Calculations on GeSi2C2Sn [I-4m2] with DFT (PBEsol) (remark: without LO-TO splitting) yield a highest-frequency Γ mode without LO–TO splitting of 607 1/cm. Calculations on Nb1 Sc1 Si2 [Pmn2₁] with DFT (PBE) (remark: without LO-TO splitting) yield a highest-frequency Γ mode without LO–TO splitting of 415 1/cm. Calculations on Ni3Sn2Sb2 [C2/m] with MACE-MPA-0 (machine-learned potential) (remark: without LO-TO splitting) yield a highest-frequency Γ mode without LO–TO splitting of 209 1/cm. With rigid-ion Morse (force field), we obtain for ordered Sr₀.₆Ca₀.₄O [C2/m] (remark: without LO-TO splitting) a highest-frequency Γ mode without LO–TO splitting of 499 1/cm. Calculations on As1 Ga1 I1 Li1 [R3m] with MACE-MPA-0 (machine-learned potential) (remark: without LO-TO splitting) yield a highest-frequency Γ mode without LO–TO splitting of 377 1/cm. With PET-MAD-S 1.6 (machine-learned potential), we obtain for AuPb2Sn2 [Aea2] (remark: without LO-TO splitting) a highest-frequency Γ mode without LO–TO splitting of 129 1/cm. With EAM (force field), we obtain for Al4 Ni3 [C2/m] (remark: without LO-TO splitting) a highest-frequency Γ mode without LO–TO splitting of 374 1/cm. With SevenNet-l3i5 (machine-learned potential), we obtain for Co6 Cu1 [R-3m] (remark: without LO-TO splitting) a highest-frequency Γ mode without LO–TO splitting of 282 1/cm. Calculations on Pb3SnI8 [P2/m] with PET-MAD-S 1.6+D3(BJ) (machine-learned potential) (remark: without LO-TO splitting) yield a highest-frequency Γ mode without LO–TO splitting of 126 1/cm. With PBE+D3(BJ), we obtain for Br1 Mo1 P1 [P6₃mc] (remark: without LO-TO splitting) a highest-frequency Γ mode without LO–TO splitting of 406 1/cm. Calculations on C3 Nb4 Ta2 [C2/m] with PET-OMAD-S (machine-learned potential) (remark: without LO-TO splitting) yield a highest-frequency Γ mode without LO–TO splitting of 662 1/cm. Calculations on ZnGeN2 [R3m] with PET-MAD-S 1.6 (machine-learned potential) (remark: without LO-TO splitting) yield a highest-frequency Γ mode without LO–TO splitting of 801 1/cm. Measurements on ZnGeN2 (Pna21) find a highest zone-centre phonon of 785.9 cm⁻¹ (single crystal, polarized micro-Raman). Calculations on ordered SbSBr₀.₅I₀.₅ [Pmn2₁] with PBE+D3(BJ) (remark: without LO-TO splitting) yield a highest-frequency Γ mode without LO–TO splitting of 313 1/cm. With DFT (PBEsol), we obtain for O4 Ti1 W1 [Pmn2₁] (remark: without LO-TO splitting) a highest-frequency Γ mode without LO–TO splitting of 735 1/cm. With PET-OMat-S (machine-learned potential), we obtain for Ge1 Ni1 Pd1 Si1 [Pmn2₁] (remark: without LO-TO splitting) a highest-frequency Γ mode without LO–TO splitting of 327 1/cm. With SevenNet-l3i5 (machine-learned potential), we obtain for Mg1 N2 Ru1 [R3m] (remark: without LO-TO splitting) a highest-frequency Γ mode without LO–TO splitting of 587 1/cm. Calculations on ordered TiSi₀.₅Ge₀.₅ [C2/m] with DFT (PBE) (remark: without LO-TO splitting) yield a highest-frequency Γ mode without LO–TO splitting of 348 1/cm. Calculations on Ag1 Cu1 Sn1 [I4/mmm] with DFT (PBEsol) (remark: without LO-TO splitting) yield a highest-frequency Γ mode without LO–TO splitting of 182 1/cm. Calculations on Au3 Na2 [Immm] with DFT (PBE) (remark: without LO-TO splitting) yield a highest-frequency Γ mode without LO–TO splitting of 185 1/cm. Calculations on Nb2 P3 Ta1 [Cc] with PET-OMAD-S (machine-learned potential) (remark: without LO-TO splitting) yield a highest-frequency Γ mode without LO–TO splitting of 395 1/cm. With DFT (PBEsol), we obtain for Ca1 Cd1 O8 S2 [Amm2] (remark: without LO-TO splitting) a highest-frequency Γ mode without LO–TO splitting of 1122 1/cm. With DFT (PBE), we obtain for ordered Mg₀.₆Zn₀.₄O [C2/m] (remark: without LO-TO splitting) a highest-frequency Γ mode without LO–TO splitting of 541 1/cm. Calculations on Al2 N1 P1 [P3m1] with MACE-MPA-0 (machine-learned potential) (remark: without LO-TO splitting) yield a highest-frequency Γ mode without LO–TO splitting of 642 1/cm. Calculations on Cu1 Ir1 Lu4 Zn2 [R-3m] with SevenNet-l3i5 (machine-learned potential) (remark: without LO-TO splitting) yield a highest-frequency Γ mode without LO–TO splitting of 126 1/cm.